Simulation summary

| Crystal | Space group | Case | Theory | Remark | Result | measured |
|---|---|---|---|---|---|---|
| Al5GaSb6 | Cm | - | DFT-PBEsol | - | lattice constant a 18.94 Å; lattice constant b 4.361 Å; lattice constant c 8.723 Å; density 4.429 g/cm³; mean distance to the nearest neighbour 2.664 Å; β of the conventional cell 103.3 ° | - |
| In4As3N | P-43m | - | GFN1-xTB (tight binding) | - | volume 24.6 Å³ per atom | - |
| hcp Re | - | +1% (11-20) biaxial strain | DFT (LDA) | doubtful | mean Fermi velocity 5.053 10⁵ m/s | - |
| Ni2LaPbS6 | Fm-3m | - | DFT-PBEsol | - | density 6.006 g/cm³; mean distance to the nearest neighbour 2.432 Å; lattice constant a 8.985 Å; mean distance from the Pb site to its 12 nearest neighbours 3.177 Å | - |
| HFeO2 | P-1 | external pressure of 2 GPa | revTPSS | doubtful: the cell isn't fully relaxed | volume 8.7 Å³ per atom | HFeO2 (Cmc21) at ambient pressure: volume = 9.32 Å³/atom (diffraction) |
| PtSn2ZrSe8 | C2/m | - | WC | - | volume 25.8 Å³ per atom | - |
| ZrTi2CN2 | I4/mmm | -4.5% (110) biaxial strain | DFT-PBEsol | - | volume 9.8 Å³ per atom | - |
| Os2Bi2O7 pyrochlore | - | +1.5% (001) biaxial strain | SevenNet-l3i5 (machine-learned potential) | - | energy relative to the unstrained cell 4.134 meV/atom; mean in-plane stress, positive in tension 3.406 GPa | - |
| rock-salt ScN | - | - | DFT-PBEsol | without LO-TO splitting | highest zone-center phonon 304 cm⁻¹ | ScN (Fm-3m): highest zone-centre phonon = 340.7 cm⁻¹ (film, spectroscopic ellipsometry) |
| InAlPAs | Pmm2 | - | DFT-PBEsol | - | lattice constant a 4.078 Å; lattice constant b 4.086 Å; lattice constant c 17.32 Å; density 4.275 g/cm³; mean distance to the nearest neighbour 2.486 Å | - |
| FeCs2Cl4 | I4/mmm | - | SevenNet-l3i5 (machine-learned potential) | - | bulk modulus 17 GPa | - |
| β-Co | - | - | DFT-PBE | doubtful | transverse speed of sound in a polycrystal 4.101 km/s; elastic Debye temperature 622.9 K; elastic constant C11 506.5 GPa; elastic constant C12 85.90 GPa; elastic constant C13 182.4 GPa; elastic constant C33 409.6 GPa | Debye temperature = 410 K (cubic), C11 = 225 GPa (298 K), C12 = 160 GPa (298 K); Co (P63/mmc): transverse speed of sound = 3000 m/s |
| SbVSe4 | P-6m2 | +1% (0001) biaxial strain | PBE+D3(BJ) | - | density of states within about 0.2 eV of the Fermi level 0.449 states/eV per atom; spin polarisation near the Fermi level -17.70 %; largest spin moment on one atom 0.985 μB; energy relative to the unstrained cell 1.817 meV/atom; mean in-plane stress, positive in tension 1.135 GPa | - |
| InSc4YN6 | Amm2 | +2.4% (001) biaxial strain | DFT-r2SCAN | - | volume 14.6 Å³ per atom | - |
| ZrSi3O8 | Fmm2 | +1.5% (100) biaxial strain | DFT-r2SCAN | - | energy relative to the unstrained cell 3.680 meV/atom; mean in-plane stress, positive in tension 2.094 GPa | - |
| WZrS4 | P2/m | - | optB88-vdW | doubtful: it includes the strain energy of another functional's geometry | formation energy -1.26 eV per atom | - |
| KH2PO3Se | Cm | - | DFT-PBEsol | - | electron effective mass 0.43 electron masses | - |
| TaScO4 | I-4m2 | - | DFT-PBEsol | - | elastic Debye temperature 428.1 K | - |
| zinc-blende GaP | F-43m | -1% (110) biaxial strain | GFN1-xTB (tight binding) | - | energy relative to the unstrained cell 2.012 meV/atom; mean in-plane stress, positive in tension -1.452 GPa | - |
| zinc-blende GaAs | F-43m | +2% uniaxial deformation along [110] | SevenNet-0 (machine-learned potential) | without LO-TO splitting | highest zone-center phonon 216 cm⁻¹ | unstrained GaAs (F-43m): highest zone-centre phonon = 268.2 cm⁻¹ (far-infrared ellipsometry) |
| BiSb3Se2Te4 | - | sheet, +0.8% uniaxial strain in its plane, at right angles to a shortest lattice vector | DFT-PBEsol | - | calculated band gap 0.59 eV | - |
| Ti2ZrPb3O9 | P4mm | -0.75% (001) biaxial strain | DFT-PBE | - | volume 14.4 Å³ per atom | - |
| Ti2PbSnO6 | R-3 | - | DFT-PBEsol | - | formation energy -2.17 eV per atom | - |
| WSnO5 | Pm | +2.4% uniaxial deformation along [001] | DFT-PBEsol | - | lattice constant a 3.788 Å; lattice constant b 3.787 Å; lattice constant c 6.893 Å; density 6.529 g/cm³; mean distance to the nearest neighbour 1.897 Å; shortest distance from O to its first shell of neighbours 1.794 Å | - |